[DFT (LDA)] iron palladium (R3̄m, No. 166), under biaxial strain of -1% in the (101̄0) plane: magnetic moment per atom = 1.57 μB/atom [measured: unstrained Fe0.5Pd0.5 (alloy, Fm-3m): saturation moment per atom = 1.586 μB]
[rSCAN] Fe3Co3Ga2C (P4mm), at 1.5 GPa: magnetic moment per atom = 1.15 μB/atom
[DFT (PBEsol)] BaSrFeBiO6 (F-43m), -0.5% uniaxial strain along [110] (remark: not the ground state): magnetic moment per atom = 0.30 μB/atom
[BLYP] AlB2-type CrB2 (P6/mmm) (remark: not the ground state): magnetic moment per atom = 0.47 μB/atom